Simulation summary

[vdW-DF-cx] Pd3Al2 [I4/mmm]: magnetic moment = 0.00 μB/atom
[r2SCAN+rVV10] Y4HgTe3 [Pm-3m]: computed energy gap = 0.00 eV
[r2SCAN+rVV10] LiBaAuS2 [P3m1]: calculated density = 5.93 g/cm^3, energy of cohesion = 4.09 eV per atom
[r2SCAN+rVV10] KZr2Te6 [Immm]: width of the hyperbolic energy window = 1.11 eV, C*_ab = 6, lightness L* = 64, CIELAB red–green component = 4, b* value = -4, smallest principal plasma frequency ħω_p = 0.55 eV
[PBE, from the Fermi surface] CsPd4P2 [Cmmm]: direction-averaged plasma frequency = 3.04 eV
[r²SCAN] BaMgTa2O6 [Fm-3m]: width of the transparency window above the lowest plasmon = 2.66 eV, width of the hyperbolic energy window = 0.00 eV, C*_ab = 105.0, lightness L* = 86, CIELAB red–green component = -2, b* value = 105.0
[HSE06] ZnMoO4 [P2/c]: computed direct band gap = 3.55 eV [measured: optical gap 3.17 eV (at an unstated temperature, by optical absorption, on a powder of microcrystals)]
[r2SCAN+rVV10] ScAlTe [P4/nmm] (remark: the magnetic order is undecided): largest site-resolved magnetic moment = 0.27 μB, volume magnetization μ_0M = 0.12 T, absolute spin polarisation at the Fermi level = 10 %, energy gain of the FM state over the most stable alternative spin configuration = 4 meV per magnetic atom